Computed values

When lanthanum trihydride [Fm-3m] is calculated with r2SCAN+rVV10, the density ρ is 5.50 g/cm3, the energy relative to competing phases is -32 meV atom⁻¹ and the energy of cohesion is 3.51 eV/atom. Measurements on LaH3 (Fm-3m) find a density of 5.36 g/cm³ (cubic, 298 K).
When Mg4PdO5 [R-3m] is calculated with DFT-PBE, the volume is 10 Å^3/atom.
When Ni5O8 [R-3m] is calculated with r2SCAN+U, the largest atomic magnetic moment is 1.67 Bohr magnetons, the magnetic polarization J is 0.00 T and the energy change from FM to the most stable non-FM ordering is -106 meV per magnetic atom.
When VMnCoAl [P4_2/mmc] is calculated with DFT (r2SCAN), the density ρ is 6.47 g/cm3, the energy relative to competing phases is 68 meV atom⁻¹, the energy of cohesion is 4.39 eV/atom and the N(EF) is 0.52 per eV per atom.
When AsCl3 [P212121] is calculated with hybrid DFT (HSE06), the calculated electronic band gap is 5.0 eV.
When CsNaS [P4/nmm] is calculated with DFT (r2SCAN), the volume is 30 Å^3/atom. In the lab, CsNaS (P4/nmm) shows a volume of 30.43 Å³/atom (diffraction).
When NaSr2OsO6 [P2_1/c] is calculated with DFT (r2SCAN), the largest atomic magnetic moment is 0.42 Bohr magnetons, the magnetic polarization J is 0.09 T, the magnitude of the spin polarisation of the Fermi-level density of states is 100 % and the energy change from FM to the most stable non-FM ordering is 6 meV per magnetic atom.
We ran DFT (r2SCAN) on LiScS2 [C2] and found that its density ρ is 2.71 g/cm3, its energy relative to competing phases is 18 meV atom⁻¹ and its energy of cohesion is 4.88 eV/atom.
When Li4(PO4)F [P-1] is calculated with DFT (r2SCAN), the ΔHf is -2.7 eV/atom.
When TlCdI2Cl [Cmcm] (spin-paired calculation) is calculated with DFT (r2SCAN), the K0 is 20 GPa.
We ran G0W0@HSE06 on PaCI [P4/nmm] (start: HSE06) and found that its lowest direct HSE06+G0W0 bandgap is 2.26 eV and its Eg^dir − Eg (HSE06+G0W0) is 0.43 eV.
When Tl2Ba3O5Br2 [I4/mmm] is calculated with hybrid DFT (HSE06), the calculated electronic band gap is 0.1 eV.